compound, space group, case, functional, remark, mean atomic volume [A^3/atom], experiment
NpPt, Cmcm, under biaxial strain of +1% in the (001) plane, r2SCAN, -, 23.4, -
C15 PuNi2, Fd-3m, -, AM05, "doubtful: the run may have ended in a false, metastable or unconverged electronic or spin state", 12.9, volume = 15.29 Å³/atom (diffraction)
5H-BaVO3, -, -, PBEsol, -, 12.3, -
BaP2HfO6, R-3, -, LC-ωPBE, -, 14.8, -